DFT results

At the r²SCAN0 level, tetragonal Mn$_3$Ta$_2$O$_8$ [No. 88] (r2SCAN+U relaxed structure) shows a computed least direct gap of 5.05 eV.

According to PET-OMat (a learned potential that was trained on PBE), at its own relaxed structure and not DFT's, orthorhombic cobalt monoboride [No. 62] has an energy of formation of -0.38 eV/atom.

At the B3LYP level, tetragonal CeC2 [I4/mmm] shows an energy of formation of -0.35 eV/atom. In the lab, it shows a formation enthalpy of -97.1 kJ/mol (tetragonal, 298 K).

At the PBE0, Reuss's bound, as under hydrostatic pressure level, BaMnF4 [Cmc21] shows a bulk modulus of 54 GPa.

According to PBE0, alpha-copper indium selenide has a computed band gap of 1.44 eV. Experiment gives it a band gap of 1.02 eV (chalcopyrite, approximate).

At the BEEF-vdW level, orthorhombic magnesium thioindate [No. 74] shows an energy of formation of -0.85 eV/atom.

According to HSEsol, monoclinic Tl$_2$SnS$_3$ [No. 12] has an energy of formation of -0.42 eV/atom.

At the HSEsol level, alpha-diiron trioxide shows a spin moment of Fe of 3.89 μB. In experiments on it, the ordered moment is 4.9 μB (α, for Fe).

At the PBEsol, harmonic, on the crystal relaxed again in that level, rock-salt LaS [Fm-3m] shows a TO phonon at Γ of 268 cm⁻¹.

According to RPBE, orthorhombic BaV$_2$O$_6$·H$_2$O [No. 19] (remark: it relaxed far from the starting structure) has an energy of formation of -2.15 eV/atom.

According to MS2, B2 iron monoaluminide has a spin moment of Fe of 1.28 μB. As measured, FeAl (Pm-3m) has an ordered moment of 0 μB (for Fe).

According to r²SCAN+rVV10, perovskite YTiO$_3$ has an isotropic shear modulus of 85.6 GPa, an isotropic Young's modulus of 225 GPa, an isotropic Poisson's ratio of 0.312, an elastic constant C11 of 326 GPa, an elastic constant C12 of 155 GPa and an elastic constant C13 of 168 GPa.

According to BEEF-vdW, delafossite palladium cobalt oxide [No. 166] has a lattice constant a of 2.886 Å and a lattice constant c of 17.988 Å. In experiments on it, a = 2.83, c = 17.743 Å (delafossite).

According to HSE06+D3, CsCl-type caesium iodide [No. 221] has a computed least direct gap of 5.14 eV. As measured, it has a band gap of 6.14 eV (at 9 K, by three-photon spectroscopy, on a single crystal).

At the r²SCAN, corrected for spin-orbit coupling level, orthorhombic TlHgCl$_3$ [No. 62] shows an energy of formation of -0.94 eV/atom.

According to r²SCANh, orthorhombic praseodymium scandium oxide (geometry optimized with r2SCAN) (remark: 4f levels left out) has a computed band gap of 5.81 eV. Experiment gives PrScO3 (Pnma) a band gap of 4.74 eV.

According to AM05, half-Heusler LiCdP [No. 216] has an energy of formation of -0.45 eV/atom.

According to LAK, cubic SmRh$_2$ [No. 227] has a volume of 19.0 Å³/atom. Experiment gives it a volume of 17.61 Å³/atom (diffraction).

According to HSEsol, H-phase Ti$_2$CS has an elastic constant C33 of 419 GPa, an elastic constant C44 of 190 GPa and an elastic constant C66 of 133 GPa.

According to LAK, cubic GaNb$_4$S$_8$ [No. 216] has a volume of 20.4 Å³/atom. Measurements on it find a volume of 19.14 Å³/atom (293 K, diffraction).

According to PBEsol, spinel nickel(II) chromite [No. 227] has an energy of formation of -1.62 eV/atom. Experiment gives it a formation enthalpy of -1375.7 kJ/mol (cubic, 298 K).

At the r²SCAN+D4 level, FeSb2O4 [P42/mbc] shows a spin moment of Fe of 3.41 μB. As measured, it has an ordered moment of 3.8 μB (for Fe, 4.2 K).

At the r2SCAN level, KCN [Pmmn] shows a volume of 23.0 Å³/atom.

At the HSEsol level, orthorhombic dinickel silicide [No. 62] shows a volume of 10.4 Å³/atom. Experimentally, it has a volume of 10.87 Å³/atom (diffraction).

At the r2SCAN level, AlB2-type YB2 [P6/mmm] shows a lattice constant a of 3.300 Å and a lattice constant c of 3.862 Å. Measurements on YB2 (P6/mmm) find a = 3.29, c = 3.835 Å (diffraction).

According to HSE06+D3, Ca2Ta2O7 [C2] has a lattice constant a of 12.627 Å, a lattice constant b of 7.325 Å, a lattice constant c of 42.120 Å and a cell angle β of 95.68 degrees.

At the revTPSS level, spherocobaltite (cobaltous carbonate) shows an energy of formation of -1.11 eV/atom. Experiment gives it a formation enthalpy of -713 kJ/mol (298 K).

According to LC-ωPBE, pyrite-type OsS2 [Pa-3] (on the r2SCAN structure) has a computed least direct gap of 5.31 eV.

According to PBEsol, bixbyite In2O3 [Ia-3] has an energy of formation of -1.65 eV/atom. When In2O3 (Ia-3) is measured, the formation enthalpy is -925.79 kJ/mol (cubic, 298.15 K).

According to LC-ωPBE, cubic aluminium antimonide [No. 216] (structure from r2SCAN with the rVV10 vdW correction) has a computed band gap of 5.73 eV. Experimentally, AlSb (F-43m) has a band gap of 1.68 eV (27 K).

At the HSE06 level, 1T-zirconium(IV) selenide [No. 164] shows a lattice constant a of 3.790 Å and a lattice constant c of 6.790 Å. In experiments on it, a = 3.76, c = 6.15 Å (C6 (CdI2 type), 298 K, Zr-rich, Zr excess 0.05 to 0.08).

According to PBEsol, Cu2SnS3 [Cc] has a volume of 19.6 Å³/atom. As measured, it has a volume of 20.11 Å³/atom (diffraction).